Al3In5 (space group Amm2) | r2SCAN meta-GGA | volume: 23 Å³ per atom
AuPt$_{3}$Zn$_{4}$ (space group P4/mmm) | PET-MAD-S 1.6 (machine-learned potential) | volume: 15 Å³ per atom
AlNbO4 (space group P2/c), +1% biaxial strain in the (100) plane | PET-MAD-S 1.6+D3(BJ) (machine-learned potential) | volume: 10 Å³ per atom
alpha-Zn2V2O7 (space group C2/c), +3% biaxial strain in the (001) plane | DFT (PBEsol) | volume: 14 Å³ per atom [measured: unstrained Zn2V2O7 (C2/m): volume 12.71 Å³/atom (diffraction)]
AlIn$_{2}$NSb$_{2}$ (space group P3m1) | r2SCAN meta-GGA | volume: 26 Å³ per atom
AgKLiTe$_{4}$V (space group I$\bar{4}$) | HSE06 hybrid DFT | volume: 33 Å³ per atom
AgCuIn$_{2}$Te$_{4}$ (space group I$\bar{4}$) | HSE06 hybrid DFT | volume: 32 Å³ per atom
Ir$_{2}$ZnZr (space group P4/mmm) | PET-OMat-S (machine-learned potential) | volume: 16 Å³ per atom
Y3As2Bi (space group P-3m1), -0.8% biaxial strain in the (0001) plane | DFT (PBEsol) | volume: 26 Å³ per atom
Mg$_{2}$ScZn (space group F$\bar{4}$3m) | PET-OMat-S (machine-learned potential) | volume: 20 Å³ per atom
C54 Si$_{2}$Ti (space group Fddd), +1.2% uniaxial strain parallel to [001] | r²SCAN+rVV10 | volume: 14 Å³ per atom [measured: unstrained Si2Ti (Fddd): volume 14.14 Å³/atom (diffraction)]
AtFr (space group Pm$\bar{3}$m) | r2SCAN meta-GGA | volume: 55 Å³ per atom
Ca$_{2}$SSe (space group R$\bar{3}$m) | PET-MAD-S 1.6 (machine-learned potential) | volume: 25 Å³ per atom
Ba4SiGeO8 (space group Pmn21) | r²SCAN+rVV10 | volume: 16 Å³ per atom
Th2NBiO (space group P3m1) | SevenNet-0 (machine-learned potential) | volume: 23 Å³ per atom
K3RbCdAs2 (space group R3m) | r²SCAN+D3(BJ)-ATM | volume: 39 Å³ per atom